[r²SCAN] Lu3O6Y (Ia-3), temperature: 300: r2SCAN BTE lattice thermal conductivity along c at 300 K = 12.72 W/m·K
[r²SCAN] Be5Ni3 (Im-3m), spin-orbit: if heavy: logarithmic average phonon frequency ω_log = 27.6 meV, λ_ep⟨(ħω)²⟩ in r²SCAN, including any correction for spin–orbit coupling = 524 meV²
[r2SCAN+rVV10] BeMgP2S6 (P-31c), (0001)-oriented surface: surface energy per unit area = 0.14 J/m²
[Boltzmann equation in PET-MAD, on a structure that the potential relaxed and DFT didn't] AlBa3CaO8V (Pc), temperature: 300: off-diagonal fraction κ_OD/κ_L at 300 K (phonon Boltzmann transport, MLFF) = 39.16 %, four-phonon scattering fraction for heat-carrying phonons at 300 K (BTE, MLIP) = 10.4 %, mean free path above which phonons carry half of the heat at 300 K (Boltzmann transport, machine-learned potential) = 6.6 nm, lattice thermal conductivity along the a axis at 300 K from the Boltzmann transport equation with a machine learning interatomic potential = 1.01 W/m·K, lattice thermal conductivity along the b axis at 300 K from the Boltzmann transport equation with a machine-learning potential = 1.19 W/m·K, lattice thermal conductivity along [001] at 300 K obtained by solving the BTE with MLIP force constants = 0.93 W/m·K
[r²SCAN] B4Os4Pr (P4_2/n): ρ_calc = 13.59 g/cm^3, energy relative to competing phases = -34 meV atom⁻¹, density of states at the Fermi level = 0.70 per eV per atom
[GGA-PBEsol] C4Cr5N (Amm2), (151)-oriented surface, spin polarization neglected: surface energy per unit area = 3.83 J/m²
[r²SCAN] Be2S4Si (I-42m), (101)-oriented surface: surface energy per unit area = 0.40 J/m²
[r²SCAN] ordered Na0.5Li0.5C6 (Immm): modulus of rigidity (G) = 107 GPa, Young's modulus = 257 GPa
[r2SCAN+rVV10] gamma-GeTe (Pnma), (111) surface: surface energy per unit area = 0.37 J/m²
[HSE06] GeO4Th (I4_1/amd): cell volume per atom = 14.3 Å³/atom; vs measured: volume = 14.24 Å³/atom (diffraction)
[r2SCAN+rVV10, for the best-conducting or the mean polarisation] K2AgAu2 (Imm2) (remark: above a zero of ε1 at 1.10 eV that is too damped to count): first plasmon energy E_p (best-conducting or mean polarisation) = 6.27 eV
[r²SCAN] CuNi3Si4 (Pm): incompressibility = 161 GPa